Computed values

crystal  symmetry  system  functional  remark  result  experimental value
YSc2AlN4  I4/mmm  -  GGA-PBE  -  a 4.612 Å; unit cell dimension c 8.832 Å; crystallographic density D_x 4.629 g/cm^3; mean nearest-neighbour (NN) spacing 2.154 Å; minimum distance from Y to its nearest neighbors 2.306 Å; longest Y bond length in the first coordination shell 2.385 Å  -
Bi3SbTe6  -  sheet, +3% biaxial strain in its plane  PBE+D3  -  ionization potential 5.3 eV  -
Mg2GaAl3O8  C2/m  -2.4% biaxial strain in the (100) plane  LDA  doubtful  reciprocal of the direction-averaged inverse hole effective mass 2.017 mₑ  -
ZrSiC₂  R3m, no. 160  -  GGA-PBEsol  doubtful  average high-frequency dielectric constant 14.75; long-wavelength index of refraction (isotropic average) 3.841  -
KCuF3  Pm-3m  -  SCAN  -  density of states within about 0.2 eV of the Fermi energy 0.347 states/eV per atom  -
Co-Cu-Al compound CoCu₂Al  R3m, no. 160  -  MACE-MPA-0 (machine-learned potential)  -  lowest zone-center optical phonon frequency (negative if imaginary) 86.93 cm⁻¹  -
chromium manganese gallium nitride (CrMn₂GaN)  P4/mmm, no. 123  -3% equibiaxial strain in (001)  rVV10  -  density of states within about 0.2 eV of the Fermi energy 0.813 states/eV per atom; DOS spin polarization near E_F -0.96 %; highest spin moment of any atom 1.168 μ_B  -
2H-BaMnO₃  P6₃/mmc, no. 194  P = 4.5 GPa  GGA-PBEsol  not the ground state  magnetic moment 0.6 Bohr magnetons per atom  -
RbBe2BO3F2  R32  -1% uniaxial strain along [0001]  HSE06@PBE  -  calculated E_g (direct) 7.972 eV  unstrained RbBe2BO3F2 (R32): optical gap = 8.18 eV (UV absorption edge)
ZrSi3C2Ge2  P3m1  -  rVV10  -  average volume per atom 16 Å³ per atom  -
GaAlBSb₃  Cm, no. 8  -  rev-vdW-DF2  -  first-shell ⟨d⟩ at the Sb site 2.531 Å  -
cubic CsPbCl3  Pm-3m  -  GGA-PBE  -  average volume per atom 38 Å³ per atom  volume = 35.22 Å³/atom (diffraction)
β-H₂CdO₂  -  +1% equibiaxial strain in (0001)  HSE06@PBE  -  calculated bandgap 3.3 eV  H2CdO2 (P-3m1): band gap = 4.45 eV (nanostructure, 40 nm, optical absorption)
barium titanium oxide (Ba₃TiO₅)  I4/mcm, no. 140  +1% equibiaxial strain in (110)  GGA-PBE  -  calculated bandgap 2.7 eV  -
HgO  P3221  -1.5% biaxial strain in the (0001) plane  LDA  -  average volume per atom 15 Å³ per atom  unstrained HgO (Imm2): volume = 16.13 Å³/atom (diffraction)
NaCuH2O2  Pm  -  SevenNet-l3i5 (machine-learned potential)  -  E_f -0.9 eV/atom  -
MoO₃-II  P2₁/m, no. 11  uniaxial strain ε = -0.8% along [010]  rVV10  -  a 3.951 Å; b lattice parameter 3.686 Å; unit cell dimension c 7.286 Å; crystallographic density D_x 4.628 g/cm^3; mean nearest-neighbour (NN) spacing 1.775 Å; minimum distance from Mo to its nearest neighbors 1.692 Å  MoO3 (P21/m): a = 3.954, b = 3.687, c = 7.095 Å (on the paper's own axes); unstrained MoO3 (Pnma): density = 4.69 g/cm³ (298 K)
CdB₂ZrO₆  R3̄, no. 148  +1% equibiaxial strain in (0001)  rVV10  -  calculated bandgap 3.6 eV  -
Sc-Mn-Co compound ScMnCo  Amm2, no. 38  -  GGA-PBE  doubtful  E_f -0.3 eV/atom  -
C₃Si  P3m1, no. 156  -  PBE+D3  -  average volume per atom 8 Å³ per atom  -
MoRu  P-3m1  -  GGA-PBE  -  E_f 0.1 eV/atom  -
NbP2  I4/mmm  on the lattice of NbAs2  GGA-PBEsol  -  density of states within about 0.2 eV of the Fermi energy 0.497 states/eV per atom; average band velocity magnitude at E_F 7.622 10⁵ m/s; Voigt–Reuss–Hill shear modulus 65.92 GPa; Hill-averaged Young's modulus 147.7 GPa; second-order elastic constant C11 208.3 GPa; second-order elastic constant C12 34.87 GPa  -
yttrium scandium nitride (YSc₂N₃)  P3̄m1, no. 164  +1.6% uniaxial deformation along [11̄00], cell otherwise fixed  PET-OMAD-S+D3(BJ) (machine-learned potential)  -  ΔE vs. the undeformed cell 3.630 meV atom⁻¹; uniaxial tensile stress (negative in compression) 6.021 GPa  -
Ag  Fm-3m  -  r²SCAN  -  a 4.104 Å; crystallographic density D_x 10.36 g/cm^3; mean nearest-neighbour (NN) spacing 2.902 Å  a = 4.08 Å (cubic, 300 K), density = 10.5 g/cm³ (cubic close-packed)